DFT results

compound	space group	case	method	remark	result	experiment
Bi$_2$In$_2$AuAg	F222	-	PBEsol	-	bulk modulus 68 GPa	-
CuGe$_2$P$_3$	Imm2	-	r²SCAN	-	lowest optical phonon at the zone centre (negative if imaginary) 87.95 cm⁻¹; mean lattice thermal conductivity at 300 K 39.89 W/(m K); mean lattice thermal conductivity at 300 K with a single isotope of each element 43.24 W/(m K)	CuGe2P3 (phase not stated): thermal conductivity = 3.76 W/(m K) (300 K)
C15 Co$_2$Zr	-	-	LDA	doubtful: it includes the strain energy of another functional's geometry	formation energy -0.37 eV/atom	formation enthalpy = -107 kJ/mol (298 K, direct synthesis calorimetry)
Ti$_2$TaN$_3$	P31m	-	PET-OMAD-S (machine-learned potential)	-	formation energy -1.33 eV/atom	-
Fe$_2$CaSi$_2$	I4/mmm	+2% uniaxial strain along [100], other dimensions held	r²SCAN	-	density of states within about 0.2 eV of the Fermi level 0.505 states/eV per atom; spin polarisation near the Fermi level 17.81 %; largest spin moment on one atom 2.348 μB; energy relative to the unstrained cell 2.466 meV/atom; uniaxial stress, positive in tension 2.471 GPa	-
NiTiNb$_2$	P4mm	-	r²SCAN	-	resistivity times mean free path, ρλ (along c) 29.69 10⁻¹⁶ Ω m²	-
L12 Ni$_3$Mn	Pm-3m	-1.6% biaxial strain in the (001) plane	optB88-vdW	-	density of states within about 0.2 eV of the Fermi level 1.110 states/eV per atom; mean Fermi velocity 2.402 10⁵ m/s; spin polarisation near the Fermi level 6.59 %; largest spin moment on one atom 3.128 μB; energy relative to the unstrained cell 4.478 meV/atom; mean in-plane stress, positive in tension -4.213 GPa	unstrained Ni3Mn (Pm-3m): ordered moment = 3.5 μB (for Mn, roughly)
Mg2Ir3Sb	P-3m1	-	PBEsol	-	bulk modulus 182 GPa	-
Cu$_3$Te	Pm-3m	-	r²SCAN	-	volume 14.9 Å³/atom	-
NaNCO	R3m	-	HSE06	-	calculated smallest direct gap 6.115 eV	-
Ga$_2$Co$_3$Sr	P6/mmm	-	HSE06	-	calculated band gap 0.00 eV	-
Ge8S3Se4Te	R3m	-	HSE06	-	calculated band gap 0.40 eV	-